{"formula": "fcc indium", "xc": "SCAN", "density of states N(E) averaged over approximately EF ± 0.2 eV [states/eV per atom]": 0.409, "mean magnitude of the group velocity on the Fermi surface [10⁵ m/s]": 15.59}
{"formula": "hexagonal Mg2SbSe2", "sg": "P63/mmc, no. 194", "case": "keeping the Mg2SbTe2 lattice", "xc": "r²SCAN+D4", "remark": "doubtful", "density of states N(E) averaged over approximately EF ± 0.2 eV [states/eV per atom]": 1.204}
{"formula": "Mg2SnPCl3", "sg": "P4/mmm", "xc": "LDA (VWN)", "density of states N(E) averaged over approximately EF ± 0.2 eV [states/eV per atom]": 0.144}
{"formula": "orthorhombic ZrHfSi2", "sg": "Pmmm, no. 47", "xc": "LAK", "density of states N(E) averaged over approximately EF ± 0.2 eV [states/eV per atom]": 0.390, "mean magnitude of the group velocity on the Fermi surface [10⁵ m/s]": 4.697}
{"formula": "tetragonal TaWCN", "sg": "P4/mmm, no. 123", "xc": "revPBE", "density of states N(E) averaged over approximately EF ± 0.2 eV [states/eV per atom]": 0.503, "mean magnitude of the group velocity on the Fermi surface [10⁵ m/s]": 6.578}
{"formula": "orthorhombic MoAg", "sg": "Cmmm, no. 65", "case": "-1% strain applied along the [001] axis", "xc": "DFT (LDA)", "density of states N(E) averaged over approximately EF ± 0.2 eV [states/eV per atom]": 0.728, "strain-induced change in total energy [meV atom⁻¹]": 1.202, "uniaxial stress (tension positive) [GPa]": -1.012}
{"formula": "monoclinic Au2CoSn", "sg": "C2/m, no. 12", "case": "at 0.5 GPa", "xc": "DFT-PBEsol", "density of states N(E) averaged over approximately EF ± 0.2 eV [states/eV per atom]": 0.977, "mean magnitude of the group velocity on the Fermi surface [10⁵ m/s]": 2.779, "spin polarization near the Fermi level [%]": -70.16, "highest spin moment of any atom [μ_B]": 1.715}
{"formula": "α-diplatinum silicide", "case": "(110) in-plane biaxial strain of +2.4%", "xc": "DFT-PBE", "density of states N(E) averaged over approximately EF ± 0.2 eV [states/eV per atom]": 0.261, "mean magnitude of the group velocity on the Fermi surface [10⁵ m/s]": 10.36, "strain-induced change in total energy [meV atom⁻¹]": 22.50, "mean biaxial stress (tension positive) [GPa]": 9.093}
{"formula": "rhombohedral Ti4VC5", "sg": "R-3m, no. 166", "xc": "DFT-PBEsol", "density of states N(E) averaged over approximately EF ± 0.2 eV [states/eV per atom]": 0.262}
{"formula": "rhombohedral InB3Sb4", "sg": "R3m, no. 160", "xc": "DFT-PBE", "remark": "doubtful", "density of states N(E) averaged over approximately EF ± 0.2 eV [states/eV per atom]": 0.291}
{"formula": "tetragonal TaMo2", "sg": "I4/mmm, no. 139", "xc": "DFT-PBE", "density of states N(E) averaged over approximately EF ± 0.2 eV [states/eV per atom]": 0.427, "mean magnitude of the group velocity on the Fermi surface [10⁵ m/s]": 7.798}
{"formula": "hexagonal NbPBr", "sg": "P-6m2, no. 187", "case": "keeping the NbPCl lattice", "xc": "PBE+D3(BJ)", "density of states N(E) averaged over approximately EF ± 0.2 eV [states/eV per atom]": 0.431}
{"formula": "L12 Fe3Pt", "measured": "ordered moment = 2.7 μB (for Fe)", "xc": "LAK", "density of states N(E) averaged over approximately EF ± 0.2 eV [states/eV per atom]": 0.914, "spin polarization near the Fermi level [%]": -77.77, "highest spin moment of any atom [μ_B]": 3.190}
{"formula": "tetragonal AlInAs2", "sg": "P4/mmm, no. 123", "xc": "LDA+SOC", "density of states N(E) averaged over approximately EF ± 0.2 eV [states/eV per atom]": 0.358, "mean magnitude of the group velocity on the Fermi surface [10⁵ m/s]": 9.278}
{"formula": "rhombohedral Zr3CN", "sg": "R3c, no. 161", "xc": "DFT (LDA)", "density of states N(E) averaged over approximately EF ± 0.2 eV [states/eV per atom]": 0.781}
{"formula": "tetragonal La2Ag4MgTl", "sg": "P4/mmm, no. 123", "xc": "r²SCAN+rVV10", "density of states N(E) averaged over approximately EF ± 0.2 eV [states/eV per atom]": 0.688}
{"formula": "CoNiO4", "case": "sheet, +2% uniaxial strain along a shortest lattice vector", "xc": "DFT-PBEsol", "density of states N(E) averaged over approximately EF ± 0.2 eV [states/eV per atom]": 0.438, "spin polarization near the Fermi level [%]": -91.27, "highest spin moment of any atom [μ_B]": 0.728, "strain-induced change in total energy [meV atom⁻¹]": 3.937, "in-plane uniaxial stress (+ tensile, − compressive) [N/m]": 2.766}
{"formula": "YFeO3", "sg": "P63/mmc", "case": "+1.5% biaxial strain in the (0001) plane", "xc": "DFT-PBEsol", "remark": "not the ground state", "density of states N(E) averaged over approximately EF ± 0.2 eV [states/eV per atom]": 0.483, "spin polarization near the Fermi level [%]": 24.29, "highest spin moment of any atom [μ_B]": 3.080, "strain-induced change in total energy [meV atom⁻¹]": 2.534, "mean biaxial stress (tension positive) [GPa]": 2.381}
{"formula": "monoclinic PtPdTe4", "sg": "C2/m, no. 12", "case": "(001) in-plane biaxial strain of +0.8%", "xc": "DFT-PBEsol", "density of states N(E) averaged over approximately EF ± 0.2 eV [states/eV per atom]": 0.456, "strain-induced change in total energy [meV atom⁻¹]": 0.957, "mean biaxial stress (tension positive) [GPa]": 0.765}
{"formula": "TiIr2NiSi4", "sg": "Pm", "xc": "DFT (LDA)", "density of states N(E) averaged over approximately EF ± 0.2 eV [states/eV per atom]": 0.540}
{"formula": "rhombohedral Li4CoCuIn2", "sg": "R3m, no. 160", "xc": "RPBE", "density of states N(E) averaged over approximately EF ± 0.2 eV [states/eV per atom]": 0.537, "spin polarization near the Fermi level [%]": -22.38, "highest spin moment of any atom [μ_B]": 0.424}
{"formula": "trigonal Hf2GeSn", "sg": "P3m1, no. 156", "xc": "revTPSS", "density of states N(E) averaged over approximately EF ± 0.2 eV [states/eV per atom]": 0.829, "mean magnitude of the group velocity on the Fermi surface [10⁵ m/s]": 4.911}
{"formula": "monoclinic PdCo3GeSi3", "sg": "Pm, no. 6", "xc": "DFT-PBEsol", "density of states N(E) averaged over approximately EF ± 0.2 eV [states/eV per atom]": 0.347}
{"formula": "fcc gold", "case": "(001) in-plane biaxial strain of -2.25%", "xc": "PBE+D3(BJ)", "density of states N(E) averaged over approximately EF ± 0.2 eV [states/eV per atom]": 0.282, "mean magnitude of the group velocity on the Fermi surface [10⁵ m/s]": 13.56, "mean biaxial stress (tension positive) [GPa]": -2.154}
{"formula": "CeAgSb2", "sg": "P4/nmm", "xc": "DFT-PBEsol", "remark": "doubtful", "density of states N(E) averaged over approximately EF ± 0.2 eV [states/eV per atom]": 1.347, "spin polarization near the Fermi level [%]": 78.03}
{"formula": "hexagonal CoCu", "sg": "P63/mmc, no. 194", "xc": "DFT-PBE", "density of states N(E) averaged over approximately EF ± 0.2 eV [states/eV per atom]": 1.004, "mean magnitude of the group velocity on the Fermi surface [10⁵ m/s]": 3.180, "spin polarization near the Fermi level [%]": -66.54, "highest spin moment of any atom [μ_B]": 1.586, "directionally averaged bare plasma frequency [eV]": 6.413, "ab-plane unscreened plasma frequency [eV]": 6.741}
{"formula": "tetragonal Sc2Pd2Pb", "sg": "P4/mbm, no. 127", "xc": "WC", "density of states N(E) averaged over approximately EF ± 0.2 eV [states/eV per atom]": 0.581}
{"formula": "khatyrkite (Al2Cu)", "xc": "DFT (r2SCAN)", "remark": "doubtful: the k-mesh, or the interpolation on it, may be too coarse", "density of states N(E) averaged over approximately EF ± 0.2 eV [states/eV per atom]": 0.318}
{"formula": "SrPdGa3", "sg": "Cmcm", "case": "+3% uniaxial strain along [100]", "xc": "DFT (r2SCAN)", "density of states N(E) averaged over approximately EF ± 0.2 eV [states/eV per atom]": 0.275, "strain-induced change in total energy [meV atom⁻¹]": 4.642, "uniaxial stress (tension positive) [GPa]": 2.377}
{"formula": "trigonal HfZr2Se6", "sg": "P-3m1, no. 164", "xc": "WC", "remark": "doubtful", "density of states N(E) averaged over approximately EF ± 0.2 eV [states/eV per atom]": 0.276}
{"formula": "orthorhombic FeCoPdNi", "sg": "Pmmm, no. 47", "xc": "DFT-PBE", "remark": "doubtful", "density of states N(E) averaged over approximately EF ± 0.2 eV [states/eV per atom]": 0.725}
{"formula": "L21 VFe2Sn", "xc": "DFT-PBEsol", "remark": "not the ground state", "density of states N(E) averaged over approximately EF ± 0.2 eV [states/eV per atom]": 1.059, "mean magnitude of the group velocity on the Fermi surface [10⁵ m/s]": 1.430, "spin polarization near the Fermi level [%]": 75.83, "elastic tensor component C11 [GPa]": 211.3, "elastic tensor component C12 [GPa]": 218.2, "elastic tensor component C44 [GPa]": 69.68}